First-principles data

When Ta4IrRuAl6 [No. 164] is calculated with MACE-MPA-0 (machine-learned potential), the volume is 15.6 Å³/atom. We ran PBEsol on MgCd2S2Te [No. 156] and found that its volume is 27.0 Å³/atom. When MgHg4S2Se3 [No. 44] is calculated with PBEsol (remark: doubtful: it relaxed to a cell whose proportions differ from the given one's by over 8%), the volume is 27.0 Å³/atom. When CoPd2Ni4 [R3m] is calculated with PBEsol, the volume is 11.8 Å³/atom. We ran PBEsol on MnFe5Ni4 [No. 47] (remark: doubtful) and found that its volume is 10.7 Å³/atom. When indium(II) sulfide [No. 166] is calculated with rev-vdW-DF2, the volume is 26.8 Å³/atom. In the lab, InS (Pnnm) shows a volume of 23.29 Å³/atom (diffraction). When AgHg2InSeS3 [No. 8] is calculated with mBEEF, the volume is 26.4 Å³/atom. We ran r2SCAN+SOC on MgRh3In2 [No. 164] and found that its volume is 15.9 Å³/atom.